DFT results

ordered In0.8Ga0.2As (Imm2) by MACE-MPA-0+D3(BJ) (machine-learned potential) => E_f -0.20 eV atom⁻¹
Al4 Ta1 Ti1 (Amm2), (010) face, 7.7 Å thick film by DFT (r2SCAN) => electron work function 4.39 eV
S7 Se1 Sn3 Ti1, freestanding sheet by DFT (r2SCAN) => calculated largest gap near E_F 0.792 eV, calculated electronic gap between occupied and empty levels 0.792 eV
WMoS2Se2 (P-6m2), Sb substituting for W, 1 in 4 by DFT (PBE) (remark: doubtful) => total spin moment per cell 0.000 Bohr magnetons, maximum local spin moment 0.000 Bohr magnetons
Cd2 S3 Se2 Zn3 (R3m), (11-20) face, 7.9 Å thick film by DFT (PBE) (remark: doubtful: it includes the strain energy of another functional's geometry) => surface formation energy 0.28 J m⁻²
Cu1 Li1 Nb1 Zr1 (Pmm2) by DFT (r2SCAN) (remark: doubtful: it includes the strain energy of another functional's geometry) => E_f 0.22 eV atom⁻¹
Na3 O3 Sb1 (I-43m), neutral Li interstitial, 28-atom host supercell by PBE0@PBE => calculated largest gap near E_F 2.998 eV, calculated electronic gap between occupied and empty levels 1.160 eV, total spin moment per cell 1 Bohr magnetons, maximum local spin moment 0.026 Bohr magnetons
K2PdC2 (P-3m1) by DFT (PBE) => a 5.196 Å, unit-cell parameter c 5.277 Å [experiment: a = 5.106 Å (298 K, neutron powder diffraction)]
ZnSiSb2 (R3m), Al substituting for Si, 1 in 13 by DFT (PBEsol) => a 4.263 Å, unit-cell parameter c 20.83 Å, avg. dopant–NN distance (4 neighbors) 2.705 Å, relative variation of the volume per atom 0.192 %
Mo1 S4 Ta1, freestanding sheet by DFT (LDA) => electron work function 6.22 eV
Al3 As2 Sb1 (Imm2), Sn substitutional on Sb, on 1 of 5 sublattice sites by PBE+D3(BJ) (remark: doubtful: the moment doesn't fit the electron count, so bands are partly filled on this k-mesh) => total spin moment per cell 0.541 Bohr magnetons, maximum local spin moment 0.165 Bohr magnetons
Hg2SeTe (P3m1) by hybrid DFT (HSE06) => calculated bandgap energy 0.00 eV
γ-CuBr (F-43m), (110) surface, 15.8 Å film by PET-MAD-S 1.6 (machine-learned potential) (remark: doubtful: the cells may differ in a second way, such as a distortion that only some of them made, so their differences needn't come from the stated change) => surface formation energy 0.04 J m⁻²
nickel aluminum oxide spinel by DFT (PBEsol) => a 8.069 Å [experiment: a = 8.048 Å (spinel)]
SrFe2As2 (I4/mmm), (101) surface, 7.5 Å film by DFT (r2SCAN) (remark: doubtful: it includes the strain energy of another functional's geometry) => surface formation energy 1.32 J m⁻²
MoSiC2 (P3m1), neutral Si vacancy (site 1 of 2), 32-atom cell, from the pure elements by DFT (LDA) (remark: doubtful: it includes the strain energy of another functional's geometry) => energy of formation 5.87 eV